DFT results

According to SG4, LiSr2CuO4 [P4/mmm] has a Voigt–Reuss–Hill shear modulus of 55.95 GPa, a polycrystalline Young's modulus (Hill) of 141.2 GPa, a single-crystal elastic constant C11 of 236.4 GPa, a single-crystal elastic constant C12 of 43.66 GPa and a single-crystal elastic constant C13 of 39.13 GPa.
According to LAK, CsPN2 [Fd-3m] has an electron band mass of 0.37 m0.
According to r²SCAN, double perovskite tricalcium tungstate (+1.2% biaxial strain in the (100) plane) has a V/N of 13.0 Å³ per atom. Experiment gives unstrained Ca3WO6 (P21/c) a volume of 12.91 Å³/atom (diffraction).
At the HSE06 level, NRuV3 [Pm-3m, #221] (remark: doubtful: it includes the strain energy of another functional's geometry) shows an E_form of -0.64 eV atom⁻¹.
According to MACE-MPA-0 (machine-learned potential), Al4As2InN3 [R3m, #160] (on the lattice of InGa4N3As2) has a wavenumber of the lowest-lying optical phonon at the Brillouin zone centre (negative if imaginary) of 48.29 cm-1.
At the MACE-MPA-0 (machine-learned potential) level, NbO8Zr3 [P-43m, #215] shows a polycrystalline longitudinal elastic wave velocity vl of 6.801 km s⁻¹, a transverse elastic wave velocity in the polycrystal of 2.857 km s⁻¹ and a θD from the mean sound velocity of 425.4 K.
According to MACE-MPA-0 (machine-learned potential), Ga4SSeTe4 [P1, #1] has an E_form of -0.44 eV atom⁻¹.
According to rMS-RPBEl, AlTa [P213, #198] has a density of states within about 0.2 eV of the Fermi energy of 0.811 states/eV per atom.
According to MN15, InN2Sc [I41/amd, #141] has a theoretical band-gap energy of 3.96 eV.
At the MACE-MPA-0 (machine-learned potential) level, Lu2Mn3NiGe4 [C222] shows a V/N of 16.2 Å³ per atom.
At the PBEsol level, InNaSe2 [P-3m1, #164] (-3% biaxial strain in the (0001) plane) (remark: doubtful) shows an ε∞ (isotropic average) of 7.665 and a static refractive index n(0) averaged over directions of 2.769.
At the rVV10 level, Mo3S6SnTe2 [P3m1, #156] shows a ρ_calc of 5.506 g/cm³, a mean nearest-neighbour distance of 2.548 angstrom, an a-axis length of 3.423 angstrom, a unit-cell edge length c of 25.38 angstrom and a mean Sn-site bond distance (CN = 6) of 2.586 angstrom.
According to HSE06, HgLi2SeSnTe3 [Cm, #8] has a V/N of 31.0 Å³ per atom.
According to PET-OMAD-S (machine-learned potential), Cu2O2Sr [I41/amd, #141] (+1.5% biaxial strain in the (001) plane) has a V/N of 14.5 Å³ per atom.
According to vdW-DF2, delafossite CoO2Pd [R-3m, #166] (remark: without LO-TO splitting) has a maximum zone-center phonon frequency (no LO-TO splitting) of 627 cm-1. Experimentally, CoO2Pd (R-3m) has a highest zone-centre phonon of 730 cm⁻¹ (delafossite, single crystal).
According to MACE-MPA-0 (machine-learned potential), BaI6LaNa [P3, #143] has an E_form of -1.70 eV atom⁻¹.